DFT results

| Compound | Space group | Case | Method | Remark | Room-temperature resistivity [μΩ cm] | observed |
|---|---|---|---|---|---|---|
| Hf4AgZn | P4/mmm | - | r²SCAN | - | 40.5 | - |
| Hf2NbC3 | #164 | - | GGA-PBEsol | - | 22.4 | - |
| CuAg3 | #221 | at the lattice parameters of PdAg3 | r²SCAN | - | 3.1 | - |
| NbRhPtZn | #119 | - | r²SCAN | - | 27.8 | - |
| Sr2P | Pnnm | - | GGA-PBEsol | doubtful | 182.2 | - |
| Y2ZrIn2 | Immm | - | r²SCAN | - | 75.9 | - |
| ZnZr3N4 | #139 | - | r²SCAN | - | 32.2 | - |
| BaCuAl3 | I4mm | - | r²SCAN | - | 23.0 | - |
| Ta2WMoAs4 | Amm2 | on the lattice of Ta2WMoP4 | r²SCAN | - | 14.9 | - |
| LaZnSi | #187 | - | r²SCAN | - | 68.5 | - |
| RhPdZnGa | #99 | - | GGA-PBEsol | - | 9.2 | - |
| CaLa2AuAl3Ge2 | Amm2 | - | GGA-PBEsol | - | 86.1 | - |
| Zr2MoRh | P4/mmm | on the lattice of Zr2MoAg | GGA-PBEsol | - | 32.9 | - |
| NiAs-type TiAs | - | at a pressure of 2 GPa | r²SCAN | - | 33.0 | - |
| SrAgIn | #12 | - | r²SCAN | - | 36.5 | - |
| PtPd3 | #65 | - | r²SCAN | - | 11.0 | - |
| MoZn3Ga3 | #166 | - | GGA-PBEsol | - | 39.1 | - |
| NbVW | #74 | - | GGA-PBEsol | - | 15.0 | - |
| NbAs | #187 | - | r²SCAN | doubtful | 25.4 | NbAs (I41md): resistivity = 281 μΩ cm (polycrystal, 300 K, four-probe) |
| Co2Ga2Ge | P-3m1 | - | r²SCAN | - | 13.0 | - |
| SrCa2Al | P4mm | - | GGA-PBEsol | - | 36.7 | - |
| Ti4SnC2Se | #187 | at the lattice parameters of Zr4SnC2Se | r²SCAN | - | 65.9 | - |
| La2Ni3Si | #187 | - | GGA-PBEsol | - | 38.9 | - |
| TaRuCoMg | #216 | - | r²SCAN | doubtful | 16.7 | - |
| LaCuAl5 | #123 | - | r²SCAN | - | 21.0 | - |
| CuAl5 | Pmmm | - | r²SCAN | - | 4.5 | - |
| NbWSi | #69 | - | GGA-PBEsol | - | 41.6 | - |
| BaSrCa2Pt | P4/mmm | - | r²SCAN | - | 37.1 | - |
| Hf3ZrN4 | Cmmm | - | r²SCAN | - | 18.6 | - |
| RuPt3 | #139 | at the lattice parameters of RuIr3 | GGA-PBEsol | - | 7.5 | - |
| GaBNSb | P3m1 | +2.4% biaxial strain in the (0001) plane | r²SCAN | - | 52.0 | - |
| Ta3NbMo2 | #123 | - | r²SCAN | - | 13.7 | - |